Computed values

Experiment gives NiP2 (C2/c) a volume of 14.59 Å³/atom (diffraction). At the DFT-r2SCAN level, cubic NiP2 shows an average volume per atom of 13.4 Å^3/atom.
At the DFT-HSE06 level, ordered Ga0.75Al1.25O3 [Cm] shows an average volume per atom of 9.7 Å^3/atom.
At the DFT-r2SCAN level, K5TaO4 [P4/nbm] shows an average volume per atom of 27.6 Å^3/atom.
At the DFT-HSE06 level, Ta2O3Cl3 [Cmmm] shows an average volume per atom of 24.7 Å^3/atom.